First-principles data

With DFT-r2SCAN, we obtain for TlAgS (space group P4/nmm) a magnetic moment of 0.00 μ_B/atom.
Calculations on VCo4Be5 (space group P4/mmm) with DFT-r2SCAN yield a magnetic moment of 0.14 μ_B/atom.
With r²SCAN+rVV10, we obtain for HgPtCl6 (space group R3) a magnetic moment of 0.00 μ_B/atom.
With r²SCAN+rVV10, we obtain for fct CoPt a magnetic moment of 1.23 μ_B/atom. Experimentally, it has a net moment of 1.2 μB/atom.
Calculations on Sr2CaBr6 (space group R-3) with r²SCAN+rVV10 yield a magnetic moment of 0.00 μ_B/atom.
With DFT-r2SCAN, we obtain for CrCo4Ga2Si (space group P4/mmm) a magnetic moment of 0.57 μ_B/atom.
Calculations on Be2PdS3 (space group P-4m2) with DFT-r2SCAN yield a magnetic moment of 0.00 μ_B/atom.
With r²SCAN+rVV10, we obtain for K4Li6Cd2S7 (space group I-4m2) a magnetic moment of 0.00 μ_B/atom.
With DFT-r2SCAN, we obtain for Co2NiB (space group Pnma) a magnetic moment of 0.82 μ_B/atom.
Calculations on Al2TeSe4 (space group I4/m) with r²SCAN+rVV10 yield a magnetic moment of 0.00 μ_B/atom.
With r²SCAN+rVV10, we obtain for Pd2SeS4 (space group Cmcm) a magnetic moment of 0.00 μ_B/atom.
Calculations on Mg2In2Se5 (space group C2) with DFT-r2SCAN yield a magnetic moment of 0.00 μ_B/atom.
Calculations on VReO6 (space group Pc) with r²SCAN+rVV10 yield a magnetic moment of 0.00 μ_B/atom.
Calculations on CoSi(BO3)2 (space group R-3) with r²SCAN+U (remark: the magnetic order is undecided) yield a magnetic moment of 0.30 μ_B/atom.
Calculations on ZrRh3B2 (space group P6/mmm) with DFT-r2SCAN yield a magnetic moment of 0.00 μ_B/atom.
With DFT-r2SCAN, we obtain for Ca3Y2Sb4 (space group P-3m1) a magnetic moment of 0.00 μ_B/atom.